Computed values

Task: estimate the DFT-PBEsol result for trigonal In3AlN3P (P3m1).
Answer: formation energy per atom -0.19 eV/atom

Q: What does DFT-HSE06 give for tetragonal Cu2NiSn (P4/mmm) (under uniaxial strain of -4.5% in the [110] direction)?
A: The calculated energy band gap is 0.00 eV.

Task: estimate the DFT-PBEsol result for CoAl2 (Fm-3m).
Answer: elastic stiffness c44 49.67 GPa, VRH Poisson's ratio 0.315, polycrystalline longitudinal elastic wave velocity vl 6.788 km/s, transverse sound velocity vt of the polycrystalline aggregate 3.527 km/s and θD^el 480.4 K

Task: estimate the DFT-PBEsol result for CdFeC2O6 (R-3) (spins alternating (0001) planes).
Answer: magnetic moment per atom 0.00 μB per atom

Q: What does PET-OMat-S (machine-learned potential) give for hexagonal Lu3RuGa2Zn3 (P-62m)?
A: The elastic stiffness c44 is 52.16 GPa, the VRH Poisson's ratio is 0.317, the polycrystalline longitudinal elastic wave velocity vl is 3.664 km/s, the transverse sound velocity vt of the polycrystalline aggregate is 1.899 km/s and the θD^el is 237.2 K.

Q: What does HSEsol give for orthorhombic Zn3STe2 (C222)?
A: The calculated lowest direct bandgap is 1.138 eV.

Experimentally, C12H11Cl3CoN6 (P-1) at ambient pressure has a volume of 11.87 Å³/atom (100 K, diffraction).
Task: estimate the r2SCAN+rVV10 result for triclinic C12H11Cl3CoN6 (P-1) (under 3 GPa).
Answer: average volume per atom 10.0 Å^3/atom

Q: What does DFT-PBEsol give for rhombohedral Lu2C (R-3m) (with the lattice vectors of Y2C)?
A: The elastic stiffness c13 is 4.54 GPa, the elastic stiffness c33 is 70.06 GPa, the elastic stiffness c44 is 13.36 GPa, the VRH Poisson's ratio is 0.223, the polycrystalline longitudinal elastic wave velocity vl is 3.083 km/s and the transverse sound velocity vt of the polycrystalline aggregate is 1.841 km/s.

Experiment gives unstrained SnSe (orthorhombic, distorted NaCl, Pnma) a hole mass of 0.15 m_e.
Q: What does r2SCAN+rVV10 give for alpha-SnSe (under uniaxial strain of +0.75% in the [001] direction)?
A: The direction-averaged hole mass mh (harmonic mean) is 0.326 m₀, the E_strained − E_unstrained is 0.071 meV atom⁻¹ and the tension-positive uniaxial stress is 0.124 GPa.

Q: What does r2SCAN+D3(BJ)-ATM+SOC give for orthorhombic BaCa2Sn (Cmcm) (+1.6% isotropic strain within the (001) plane)?
A: The average DOS within approximately ±0.2 eV of the Fermi level is 0.299 states/eV per atom, the E_strained − E_unstrained is 2.514 meV atom⁻¹ and the average in-plane stress (tensile positive) is 0.490 GPa.

Q: What does DFT (LDA) give for cubic ReNiSn (F-43m) (remark: doubtful)?
A: The average volume per atom is 16.3 Å^3/atom.

Task: estimate the DFT-r2SCAN result for rhombohedral Pd3NiSn2Sb6 (R-3).
Answer: average volume per atom 22.6 Å^3/atom